{"formula": "Tl2FeSe2", "sg": "Ibam", "xc": "r2SCAN", "remark": "not the ground state", "largest spin moment on one atom [μB]": 3.378}
{"formula": "W2Fe3Si", "sg": "P63/mmc, #194", "case": "120° spin configuration", "xc": "AM05", "largest spin moment on one atom [μB]": 0.959, "energy relative to the parallel start [meV per Fe atom]": 73.73}
{"formula": "Ba3B2Cr3O12", "sg": "P-62m, #189", "xc": "r2SCAN", "largest spin moment on one atom [μB]": 2.240}
{"formula": "manganese gallium selenide", "sg": "I-4, #82", "case": "UUDD spin arrangement", "xc": "HSE06", "largest spin moment on one atom [μB]": 4.437, "energy relative to the parallel start [meV per Mn atom]": -1.198, "experimental value": "MnGa2Se4 (I-4): ordered moment 4.8 μB (for Mn, neutron powder diffraction at 4.2 and 3 K)"}
{"formula": "stibivanite (Sb2VO5)", "sg": "C2/c, #15", "case": "ferromagnetic (001) planes stacked antiferromagnetically", "xc": "PBEsol", "largest spin moment on one atom [μB]": 0.586, "energy relative to the ferromagnetic start [meV per V atom]": -28.31}
{"formula": "MoBO4", "sg": "I-4, #82", "xc": "HSE06", "largest spin moment on one atom [μB]": 0.822}
{"formula": "GdCdAsO", "sg": "P4/nmm", "xc": "HLE17", "largest spin moment on one atom [μB]": 6.568}
{"formula": "SbNi7O12", "sg": "Cm", "xc": "r2SCAN", "largest spin moment on one atom [μB]": 1.120}
{"formula": "MnSbS2Br", "sg": "C2/m, #12", "case": "under biaxial strain of -2% in the (001) plane", "xc": "LDA", "largest spin moment on one atom [μB]": 4.637, "energy relative to the unstrained cell [meV/atom]": 5.977, "mean in-plane stress, positive in tension [GPa]": -2.294}
{"formula": "AlB2-type manganese diboride", "case": "+3.38% shear deformation between [1-100] and [0001]", "xc": "r2SCAN", "remark": "doubtful: the result may have an error that comes from the set-up or the analysis", "largest spin moment on one atom [μB]": 2.977, "experimental value": "unstrained MnB2 (P6/mmm): ordered moment 2.6 μB (for Mn, by neutron diffraction)"}
{"formula": "Sc3FeO6", "sg": "R-3", "xc": "HSE06", "remark": "not the ground state", "largest spin moment on one atom [μB]": 4.228}
{"formula": "cesium hexafluororhenate(IV)", "sg": "P-3m1, #164", "case": "under biaxial strain of -1.5% in the (0001) plane", "xc": "OFR2", "largest spin moment on one atom [μB]": 2.504}
{"formula": "MnTe", "sg": "P63/mmc", "xc": "HSE06", "largest spin moment on one atom [μB]": 4.315, "experimental value": "ordered moment 5 μB (NiAs type, for Mn)"}
{"formula": "H4NiO2I2", "sg": "Pmna, #53", "case": "under 2.5 GPa", "xc": "r²SCAN+rVV10", "largest spin moment on one atom [μB]": 1.513, "median energy of the optical transitions [eV]": 7.131}
{"formula": "Mg2MnIBr5", "sg": "Cm, #8", "case": "ferromagnetic (110) planes stacked antiferromagnetically", "xc": "PBEsol0", "largest spin moment on one atom [μB]": 4.549}
{"formula": "double perovskite Ba2MoNiO6", "sg": "Fm-3m", "xc": "PBEsol+SOC", "remark": "not the ground state", "largest spin moment on one atom [μB]": 1.558, "largest orbital moment on one atom, in size [μB]": 0.143, "experimental value": "ordered moment 2.04 μB (for Ni, neutron powder diffraction)"}
{"formula": "Pu2O3", "sg": "P-3m1", "case": "+3.6% uniaxial strain along [11-20], other dimensions held", "xc": "SOGGA11", "largest spin moment on one atom [μB]": 4.947, "experimental value": "Pu2O3 (P-3m1): ordered moment 0.6 μB (for Pu, below 19 K, by neutron diffraction, on a polycrystal)"}
{"formula": "K4Na5Fe3F18", "sg": "P-3m1, #164", "xc": "PBE+U", "largest spin moment on one atom [μB]": 4.430}
{"formula": "MgLa2FeO6", "sg": "R-3, #148", "xc": "BEEF-vdW", "largest spin moment on one atom [μB]": 1.689}
{"formula": "oxygen", "sg": "P41212, #92", "case": "under 4 GPa", "xc": "SCAN+rVV10", "largest spin moment on one atom [μB]": 0.837}
{"formula": "CsNpCuS3", "sg": "Cmcm, #63", "case": "+3% [010] uniaxial strain", "xc": "HSE06", "largest spin moment on one atom [μB]": 2.897}
{"formula": "CeIrAl4Sn2", "sg": "P4/mmm", "xc": "PBEsol+SOC", "largest spin moment on one atom [μB]": 0.758, "largest orbital moment on one atom, in size [μB]": 0.655}
{"formula": "Na2HgMnCl6", "sg": "R3, #146", "case": "moments aligned ferromagnetically", "xc": "SCAN", "largest spin moment on one atom [μB]": 4.512}
{"formula": "Lu2Fe2O3Se2", "sg": "I4/mmm", "xc": "HSE06", "largest spin moment on one atom [μB]": 3.209}
{"formula": "LaMn2SiN", "sg": "Cmcm, #63", "case": "-1.5% [100] uniaxial strain", "xc": "HSE06", "largest spin moment on one atom [μB]": 3.903}
{"formula": "double perovskite LiLa2RuO6", "case": "under biaxial strain of -2.4% in the (001) plane", "xc": "r2SCAN", "largest spin moment on one atom [μB]": 2.002, "median energy of the optical transitions [eV]": 6.731, "energy relative to the unstrained cell [meV/atom]": 9.220, "mean in-plane stress, positive in tension [GPa]": -4.880, "experimental value": "unstrained LiLa2RuO6 (P21/c): ordered moment 2.2 μB (powder, for Ru, neutron diffraction)"}
{"formula": "Na6CrS4", "sg": "P63mc, #186", "case": "moments aligned ferromagnetically", "xc": "SCAN+rVV10", "largest spin moment on one atom [μB]": 3.544}
{"formula": "ordered Hf2Fe2CuRhAl0.5In1.5", "sg": "Fmm2, #42", "case": "under biaxial strain of +1% in the (001) plane", "xc": "vdW-DF2", "remark": "doubtful", "largest spin moment on one atom [μB]": 0.987}
{"formula": "MnZnS2", "sg": "P3m1", "case": "spins ferromagnetic", "xc": "r2SCAN", "largest spin moment on one atom [μB]": 4.413}
{"formula": "PuNTe", "sg": "P4/nmm, #129", "xc": "HSEsol", "largest spin moment on one atom [μB]": 3.803}
{"formula": "Mg2MnSe3", "sg": "Imm2, #44", "case": "under 1 GPa", "xc": "MS2", "largest spin moment on one atom [μB]": 4.250}
{"formula": "Na2SrMnP2O8", "sg": "P-3m1, #164", "xc": "r2SCAN", "largest spin moment on one atom [μB]": 4.561}